DFT results

| Compound | Space group | System | experiment | Theory | Remark | Result |
|---|---|---|---|---|---|---|
| In5GaAs3Sb3 | Pm | neutral As vacancy (site 1 of 3), 24-atom cell, from the pure elements | - | PW91 | doubtful: it includes the strain energy of another functional's geometry | energy of formation 1.63 eV |
| Ir$_{3}$Pt intermetallic | Pmmn | (001) slab, 10.9 Å thick film | - | DFT-PBEsol | - | average DOS within approximately ±0.2 eV of the Fermi level 1.201 states/eV per atom |
| GeSb$_{2}$STe$_{3}$ | R3m | free-standing 2D crystal, thickness 1 layer | - | r2SCAN+rVV10 | doubtful | valence band maximum below the vacuum level 4.45 eV |
| InAlB$_{2}$Sb$_{4}$(010) surface | Cm | 4.0 Å thick film | - | DFT-PBEsol | - | surface energy γ 0.39 J/m^2 |
| LaSi2TaO8 | I-4m2 | - | - | DFT-PBE | - | V/N 12.1 A^3/atom |
| SrGa$_{2}$Al$_{2}$ intermetallic | C2/m | - | - | PET-OMat-S (machine-learned potential) | without LO-TO splitting | top zone-centre optical mode 367 cm-1 |
| SnCdSeTe | R3m | - | - | DFT-PBEsol | doubtful | average DOS within approximately ±0.2 eV of the Fermi level 0.155 states/eV per atom |
| hafnium zirconium titanium silicide Hf$_{2}$ZrTiSi$_{4}$ | Pm | silicon-site bismuth (Bi$_{Si}$) (site 1 of 4), 1-in-16 replacement | - | DFT (r2SCAN) | doubtful: it includes the strain energy of another functional's geometry | energy of substitution 3.48 eV |
| Heusler Co$_{2}$MnSi | - | - | volume = 11.09 Å³/atom (diffraction) | DFT-PBEsol | - | V/N 10.7 A^3/atom |
| PtSn$_{4}$ intermetallic | Ccce | (001) slab, 9.6 Å thick film | - | DFT-PBE | - | average DOS within approximately ±0.2 eV of the Fermi level 0.537 states/eV per atom |
| TaAsP | - | (100)-oriented slab, thickness ≈ 12 Å, indices referred to the ordered cell, Si substituted for the outermost As | - | RPBE | - | E$_{vac}$ − E$_{F}$ 4.52 eV |
| cesium magnesium trichloride | P6$_{3}$/mmc | chlorine-site sulfur (S$_{Cl}$), 1-in-18 replacement | - | DFT-PBE | - | M$_{tot}$ per cell 0.999 μB; maximum spin magnetic moment on a single atom 0.498 μB |
| SnPtSeS$_{3}$ | - | free-standing 2D crystal | - | WC | doubtful | electron affinity χ 4.60 eV |
| magnesium zinc oxide Mg$_{2}$ZnO$_{3}$ | Immm | (010) slab, 4.3 Å thick film | - | PBE0@PBE | - | computed direct band gap 4.659 eV |
| CaH$_{4}$CdO$_{4}$ | P2/m | - | - | PBE+D3(BJ) | without LO-TO splitting | top zone-centre optical mode 3709 cm-1 |
| Pt$_{5}$NiGe$_{3}$Si | Amm2 | germanium-site antimony (Sb$_{Ge}$) (7-fold site), 1-in-9 replacement | - | PET-MAD-S 1.6 (machine-learned potential) | - | energy of substitution 0.60 eV |
| GaAl$_{2}$As$_{2}$P(010) surface | Cm | 8.0 Å thick film | - | DFT-PBE | - | electron affinity χ 4.14 eV |
| H$_{12}$CrN$_{4}$Cl$_{2}$I | C2/m | neutral vacant chlorine site (Va$_{Cl}$), 40 atoms/cell | - | DFT-PBEsol | - | M$_{tot}$ per cell 6.999 μB; maximum spin magnetic moment on a single atom 3.515 μB |
| Al$_{2}$AsSb | R3m | aluminum-site zinc (Zn$_{Al}$) (next to 3 As and 1 Sb), 1-in-14 replacement | - | vdW-DF2 | - | computed largest eigenvalue gap in the neighborhood of the Fermi level 0.610 eV; computed energy gap between occupied and unoccupied states 0.000 eV |
| Hf$_{3}$ZrS$_{4}$Se$_{4}$ | Pm | free-standing 2D crystal, 2-layer stack | - | DFT-PBE | - | valence band maximum below the vacuum level 5.81 eV |
| indium monosulfide | C2/m | free-standing 2D crystal, thickness 1 layer | - | PBE+D3(BJ) | - | valence band maximum below the vacuum level 5.78 eV |
| LaYB$_{4}$C$_{4}$ | P4/m | neutral vacant yttrium site (Va$_{Y}$), 40 atoms/cell | - | DFT-PBEsol | - | average displacement of first-nearest-neighbor atoms away from the defect site 0.023 Å; largest host-atom relaxation distance 0.068 Å |
| SnGeS$_{2}$Se$_{2}$ | - | free-standing 2D crystal | - | PET-MAD-S 1.6 (machine-learned potential) | doubtful: the cell and its end members may not have kept one structure | mixing energy relative to isostructural SnSSe and GeSSe sheets 26.31 meV/atom |
| InAlAs2 | P3m1 | (11-20) surface, 6.2 Å film | - | DFT (r2SCAN) | - | electron affinity χ 4.34 eV |